{"compound": "ordered GaP0.5As0.5", "space_group": "C2/m", "method": "GGA-PBE", "computed minimum direct energy gap [eV]": 0.683, "experiment": "GaP0.5As0.5 (alloy, F-43m): smallest direct gap 2.04 eV (polycrystal, 1e+17 carriers per cm³, 300 K, electroreflectance)"}
{"compound": "ordered In0.5Al0.5N(100) surface", "space_group": "Pna2_1", "system": "5.8 Å film", "method": "GGA-PBE", "computed minimum direct energy gap [eV]": 1.424, "experiment": "In0.5Al0.5N (alloy, wurtzite, P63mc): optical gap 2.56 eV (film, sputtered on sapphire, degenerate n-type 10^20-10^21 cm-3, Burstein-Moss shifted)"}
{"compound": "Li2HCl(11-20) surface", "space_group": "R-3m", "system": "5.0 Å film", "method": "HSE06@PBE", "computed minimum direct energy gap [eV]": 4.392}
{"compound": "ordered GeS0.5Se0.5", "space_group": "P2_1/m", "system": "2D sheet, 2 layers", "method": "LDA", "computed minimum direct energy gap [eV]": 1.265, "experiment": "bulk GeS0.5Se0.5 (alloy, Pnma): smallest direct gap 1.38 eV (polarised absorption and photoreflectance)"}
{"compound": "Cd2PCl(11-20) surface", "space_group": "P3m1", "system": "8.6 Å film", "method": "LDA", "computed minimum direct energy gap [eV]": 0.736}
{"compound": "HfSiO4", "space_group": "Cmmm", "system": "(010) surface, 13.0 Å film", "method": "GGA-PBEsol", "computed minimum direct energy gap [eV]": 1.608}
{"compound": "PbSnO2", "space_group": "P4mm", "system": "2D sheet, 1 layer", "method": "HSE", "computed minimum direct energy gap [eV]": 3.352}
{"compound": "Be3ZnO4(010) surface", "space_group": "Amm2", "system": "6.8 Å film", "method": "PBE0@PBE", "computed minimum direct energy gap [eV]": 2.853}
{"compound": "titanium dioxide-II(100) surface", "space_group": "Pbcn", "system": "4.6 Å film", "method": "HSE03", "computed minimum direct energy gap [eV]": 4.352, "experiment": "bulk TiO2 (anatase, I41/amd): smallest direct gap 3.98 eV (experiment quoted from earlier work)"}
{"compound": "α-vanadium pentoxide", "space_group": "Pmmn", "method": "LDA", "remark": "doubtful: it relaxed to a cell whose proportions differ from the given one's by over 8%", "computed minimum direct energy gap [eV]": 1.827, "experiment": "smallest direct gap 2.3 eV (powder, diffuse reflectance)"}
{"compound": "SnSi2(100) surface", "space_group": "I-4m2", "system": "8.3 Å film, hydrogen-capped", "method": "HSE06@PBE", "computed minimum direct energy gap [eV]": 1.439}
{"compound": "B3Sb2As", "space_group": "Imm2", "system": "(100) surface, 7.2 Å film", "method": "optB86b-vdW", "computed minimum direct energy gap [eV]": 0.507}
{"compound": "RbBiO2(001) surface", "space_group": "C2/c", "system": "7.6 Å film", "method": "GGA-PBE", "computed minimum direct energy gap [eV]": 2.085}
{"compound": "Sc2Ge2S5", "space_group": "P-3m1", "system": "sheet, 2 layers", "method": "HSE", "computed minimum direct energy gap [eV]": 1.425}
{"compound": "hexagonal gallium(II) sulfide", "system": "2D sheet, 4 layers", "method": "PBE0@PBE", "computed minimum direct energy gap [eV]": 3.464, "experiment": "bulk GaS (P63/mmc): smallest direct gap 2.92 eV (modulated reflectance at room temperature)"}
{"compound": "KMgBi", "space_group": "P4/nmm", "method": "r²SCAN", "computed minimum direct energy gap [eV]": 0.968, "experiment": "band gap 0.02 eV (single crystal, 5.2 K, scanning tunnelling spectroscopy)"}
{"compound": "MgSc2GeO6", "space_group": "P21/c", "system": "(010) surface, 5.3 Å film", "method": "HSE", "computed minimum direct energy gap [eV]": 4.866}
{"compound": "B2AsSb", "space_group": "R3m", "method": "HSE", "computed minimum direct energy gap [eV]": 2.204}
{"compound": "ordered PbS0.6Se0.2Te0.2", "space_group": "R3m", "method": "r²SCAN", "computed minimum direct energy gap [eV]": 0.605}
{"compound": "silicon ditelluride(110) surface", "space_group": "I-42d", "system": "6.7 Å film", "method": "GGA-PBEsol", "computed minimum direct energy gap [eV]": 1.064}
{"compound": "tetragonal γ-lithium aluminate(001) surface", "system": "6.3 Å film", "method": "GGA-PBE", "computed minimum direct energy gap [eV]": 3.823}
{"compound": "CsRbPtCl6", "space_group": "F-43m", "method": "HSE06@PBE", "computed minimum direct energy gap [eV]": 3.383}
{"compound": "MoSeTe", "space_group": "R3m", "method": "HSE06@PBE", "computed minimum direct energy gap [eV]": 1.821}
{"compound": "half-Heusler TiNiSn", "space_group": "F-43m", "system": "(110) surface, 8.3 Å film", "method": "GGA-PBEsol", "remark": "doubtful: the gap is so narrow that the bands may be crossed or inverted", "computed minimum direct energy gap [eV]": 0.051}